Measurements on Se (P3121) find a band gap of 1.8 eV (grey (trigonal)). With vdW-DF2, we obtain for Se (P3121) a calculated band gap of 0.64 eV.

Experimentally, Mg0.25Zn0.75O (alloy, P63mc) has a band gap of 3.83 eV (film, optical absorption). Calculations on ordered Mg0.25Zn0.75O (I-42m) with DFT-PBE yield a calculated band gap of 1.28 eV.

With DFT-PBE, we obtain for NaMnO2 (P-1) (+1% uniaxial strain along [001], other dimensions held) a calculated band gap of 1.66 eV.

With HSE06@PBE, we obtain for GaB5N4P2 (Amm2) (pressurized to 4.5 GPa) a calculated band gap of 1.13 eV.